DFT results

PBEsol predicts that PbVO2(SeO3)F (space group Pbca) has a calculated energy gap of 2.68 eV. Measurements on PbVO2(SeO3)F (orthorhombic) find a band gap of 2.69 eV.
HSE06 gives filled skutterudite CeFe4P12 (space group Im-3) a bulk modulus B of 162 GPa. Experimentally, CeFe4P12 (Im-3) has a bulk modulus of 162 GPa (filled skutterudite, high-pressure X-ray diffraction).
G0W0 from r2SCAN predicts that cadmoindite (CdIn₂S₄) (at the r2SCAN geometry) has a calculated E_g (direct) of 2.56 eV. In experiments on it, the smallest direct gap is 2.62 eV (300 K, absorption).
MS2 predicts that BaZnOS (space group Cmcm) has an enthalpy of formation of -1.89 eV/atom.
r2SCAN+D4 predicts that fcc Rh has a V/N of 13.6 Å3/atom. When it is measured, the volume is 13.75 Å³/atom (diffraction).
r2SCAN+D3 gives CsVO₃ (space group Pbcm) a unit-cell parameter a of 5.384 angstrom, a b lattice parameter of 12.188 angstrom and a unit-cell parameter c of 5.769 angstrom. In the lab, CsVO3 (Pbcm) shows a = 5.393, b = 12.249, c = 5.786 Å (diffraction, on the paper's own axes).
PBE0 predicts that BaV₂O₆·H₂O (space group P2₁2₁2₁) has a calculated E_g (direct) of 5.73 eV.
r2SCAN gives hexagonal InGaO₃ an enthalpy of formation of -1.97 eV/atom.
revPBE predicts that La₃CuGeSe₇ (space group P6₃) has a unit-cell parameter a of 10.891 angstrom and a unit-cell parameter c of 6.279 angstrom. Experimentally, it has a = 10.725 Å (hexagonal).
r2SCAN+rVV10 gives La₃Si₂ (space group P4/mbm) an enthalpy of formation of -0.71 eV/atom.
MS2 gives Bi₂ZnB₂O₇ (space group Pba2) an enthalpy of formation of -1.80 eV/atom.
r2SCANh gives K₂CuGa₃Se₆ (space group C2/c) a unit-cell parameter a of 11.037 angstrom, a b lattice parameter of 11.070 angstrom, a unit-cell parameter c of 20.817 angstrom and a β of 97.68 deg.